Computed values

* Ir$_5$Os$_2$Ru$_3$Re$_2$ (space group Amm2, orthorhombic): derived from the RPA on the volume (on r2SCAN's orbitals) density by the RPA 19.81 g/cm³
* ScGaTe2Se (space group C2/m): r2SCAN+rVV10 net magnetic moment 0.00 μB/atom
* Nb4BeSi (space group P4/mcc), (101) surface: r²SCAN work function 3.90 eV
* Cu$_5$Co$_3$ (space group R$\bar{3}$m, rhombohedral): r²SCAN (remark: the magnetic order is undecided) largest atomic moment 1.93 μB, magnetisation 0.70 T, size of the spin polarisation at Fermi level 46 %, lead of parallel spins over the best other order 2 meV per magnetic atom
* YIn2N3 (space group P-3m1): r2SCAN+rVV10 density 7.58 g/cm³, energy above competing phases 91 meV/atom, cohesive energy 4.69 eV/atom
* Mn$_5$TcCr$_4$H$_{10}$ (space group P4/m, tetragonal): r²SCAN largest atomic moment 2.95 μB, magnetisation 0.00 T, size of the spin polarisation at Fermi level 0.00 %
* iridium(IV) selenide (space group P$\bar{3}$m1, trigonal): r2SCAN+rVV10 volume 19.8 Å³/atom; vs experimental value: IrSe2 (Pnma): volume = 19.35 Å³/atom (diffraction)
* GaFe$_3$Ti$_2$ (space group P6$_3$/mmc, hexagonal): r²SCAN bulk modulus 143 GPa
* distrontium nitride (space group R$\bar{3}$m, rhombohedral): r2SCAN+rVV10 shear modulus 11 GPa, Young's modulus 30 GPa
* rocksalt barium monoselenide (space group Fm$\bar{3}$m, cubic): r2SCAN+rVV10 formation energy -2.40 eV/atom; vs experimental value: formation enthalpy = -89 kcal/mol (298.15 K)
* Ba3BiAs (space group Pnma): r2SCAN+rVV10 volume 44.7 Å³/atom
* FeMn (space group P4/mmm, tetragonal): LDA gain of a non-collinear order over the lowest collinear one 46.9 meV per magnetic atom, gain of a non-collinear order with the crystal held 44.5 meV per magnetic atom, gain of a non-coplanar order over the lowest flat or collinear one 0.0 meV per magnetic atom, gain of the lowest order found, collinear or not, over the try's own 73.6 meV per magnetic atom, angle between the nearest spins that lie on no one line 155 °, net moment per magnetic atom with spins free to turn 0.67 μB
* In$_2$Sc$_4$O$_9$ (space group P$\bar{3}$c1, trigonal): HSE calculated band gap 5.43 eV
* Cu2NiN2F4 (space group P2/m), start: HSE06: DFT (HSE06) band gap of the HSE06 run from which G0W0 starts 3.32 eV
* Hg2MnF6 (space group P-1): r2SCAN+U+rVV10 largest atomic moment 4.14 μB, magnetisation 0.00 T, lead of parallel spins over the best other order -12 meV per magnetic atom
* TlGaAs2 (space group I-42d), (102) surface: r2SCAN+rVV10 surface energy 0.65 J/m2